When TiV2NbSi8 [Pmm2] (+1% biaxial strain in the (001) plane) is calculated with PBEsol, the calculated band-gap energy is 0.00 eV.
We ran PBE+U on K2CoVF8 [Cmme] and found that its unit-cell parameter a is 11.07 Å, its b lattice parameter is 11.10 Å and its c-axis length is 5.986 Å.
We ran GW (G0W0@PBE) on KScO2 [R-3m] (under biaxial strain of +1.6% in the (0001) plane) and found that its calculated band-gap energy is 5.81 eV.
We ran PBE0@PBE on ordered Mg0.5Zn0.5O [P3m1] (uniaxial [0001] strain of +1.5%) and found that its calculated band-gap energy is 4.09 eV. As measured, Mg0.5Zn0.5O (alloy, P63mc) has a band gap of 4.5 eV (film).
When Ba2TiSnO6 [Pmm2] (under biaxial strain of +1% in the (001) plane) is calculated with PBE, the lowest optical phonon frequency at Γ (imaginary shown as negative) is -258.5 1/cm, the one-third of the trace of the high-frequency dielectric tensor is 5.252 and the isotropically averaged refractive index n(λ → ∞) is 2.292.
When K2CdZnAs2 [P-6m2] is calculated with WC, the average volume per atom is 27.7 Å3/atom.
We ran PBE on Be2RuPt [P4/mmm] and found that its calculated band-gap energy is 0.00 eV.
We ran mBJ+SOC on RbMg2AsS [I-4m2] (using the RbCd2AsS cell parameters) and found that its calculated band-gap energy is 1.89 eV.
We ran PBEsol on Au2BrI [R3m] and found that its average volume per atom is 31.0 Å3/atom.
We ran SCAN on Mg2CdZnO4 [P3m1] ((11-20) biaxial strain, ε∥ = +2%, ε⊥ = 0) and found that its calculated band-gap energy is 1.30 eV.
We ran HSE03 on a two-dimensional structure of TiZr2S6 (uniaxial ΔL/L0 = -1.2% along the in-plane direction orthogonal to a shortest lattice vector) and found that its calculated minimum direct band gap is 1.220 eV.
When GaAl2AsSb2 [P3m1] (under biaxial strain of -2.25% in the (0001) plane) is calculated with GW (G0W0@PBE), the calculated minimum direct band gap is 0.804 eV.
We ran PBE on cubic diamond (C) (+4.5% strain along the [001] axis, no transverse cell relaxation) and found that its lowest optical phonon frequency at Γ (imaginary shown as negative) is 1209 1/cm, its one-third of the trace of the high-frequency dielectric tensor is 5.952, its isotropically averaged refractive index n(λ → ∞) is 2.440 and its double refraction (ne − no) is 0.108. In experiments on unstrained C (diamond, Fd-3m), the electronic permittivity is 5.66 and the refractive index is 2.41 (average index). In experiments on unstrained C (graphite, P63/mmc), the size of the birefringence is 0.5 (single crystal).
When BaSrZrNbO6 [P4mm] ((100) biaxial strain, ε∥ = +2.4%, ε⊥ = 0) is calculated with LDA, the calculated band-gap energy is 0.00 eV.
We ran PET-OMAD-S (machine-learned potential) on CdAs2 [I4_122] (under biaxial strain of -1% in the (001) plane) and found that its elastic strain energy is 0.748 meV per atom and its average in-plane stress (tensile positive) is -0.484 GPa.
When Ba3Mn2WO9 [P6_3/mmc] is calculated with PBE+U, the highest spin magnetic moment among all atomic sites is 4.060 Bohr magnetons.
We ran MACE-MPA-0 (machine-learned potential) on LiNbO3-type LiTaO3 and found that its average volume per atom is 10.9 Å3/atom. In the lab, LiTaO3 (R3c) shows a volume of 10.56 Å³/atom (diffraction).
When ordered ZnS0.5Se0.5 [R3m] is calculated with rSCAN, the calculated band-gap energy is 2.08 eV.
We ran PBEsol on TiCrN2 [P-3m1] (under biaxial strain of +0.5% in the (0001) plane) and found that its average volume per atom is 8.9 Å3/atom.
We ran PBEsol+D3(BJ) on a two-dimensional structure of Ga4TeSeS2 (ε_biax = +2% in plane) (remark: doubtful) and found that its conduction band minimum below the vacuum level is 4.28 eV.
We ran PBE on rock salt GaTe [Fm-3m] and found that its DOS within ~0.2 eV of EF is 0.410 states/eV per atom and its average band velocity magnitude at EF is 11.12 10⁵ m/s.
When 4H-ZnS [P6_3mc] (under biaxial strain of -3% in the (0001) plane) is calculated with revPBE+D3(BJ), the calculated minimum direct band gap is 2.357 eV. In the lab, unstrained ZnS (4H, P63mc) shows a band gap of 3.85 eV.
When ordered Ga0.5Al0.5 [Cm] (+2.25% shear, axes [001] and [010]) is calculated with PBEsol, the mean nearest-neighbor separation is 2.815 Å, the minimum first-shell distance around Ga is 2.810 Å and the maximum distance from Ga to its first-shell neighbors is 3.014 Å.
We ran PBE0@PBE on ZnHfO3 [R3c] and found that its calculated minimum direct band gap is 6.196 eV.
When YOs3Pb2 [P6/mmm] (pressurized to 3 GPa) is calculated with PBEsol, the DOS within ~0.2 eV of EF is 1.380 states/eV per atom.
When Ta2NbPN2 [Pm] is calculated with revTPSS (remark: doubtful: it includes the strain energy of another functional's geometry), the E_form is -0.82 eV/atom.
When PtS2 [P-3m1] (under biaxial strain of +1.6% in the (0001) plane) is calculated with PBE+D3(BJ), the relative change in the (0001) interplanar spacing is -2.296 %.
When HfZrNbN3 [Imm2] (+2% uniaxial strain along [100], other dimensions held) is calculated with PBE, the DOS within ~0.2 eV of EF is 0.313 states/eV per atom, the elastic strain energy is 6.600 meV per atom and the σ (uniaxial, tension positive) is 8.932 GPa.
We ran MACE-MPA-0 (machine-learned potential) on Fe2Co2PtNi3 [P4mm] and found that its E_form is -0.09 eV/atom.
When In2Al2AsSb3 [Pmm2] (+1.6% biaxial strain in the (100) plane) is calculated with LDA (VWN), the calculated band-gap energy is 0.00 eV.
When SnSi3CGe3 [Cm] (uniaxial [100] strain of -1%) is calculated with PBEsol, the unit-cell parameter a is 7.586 Å, the b lattice parameter is 7.600 Å, the c-axis length is 6.483 Å, the crystallographic density Dx is 4.686 g/cc, the mean nearest-neighbor separation is 2.134 Å and the minimum first-shell distance around Sn is 2.245 Å.
We ran PET-OMat-S (machine-learned potential) on TiSiC2 [P3m1] (under biaxial strain of +2% in the (0001) plane) (remark: without LO-TO splitting) and found that its highest-frequency Γ mode without LO–TO splitting is 717 1/cm.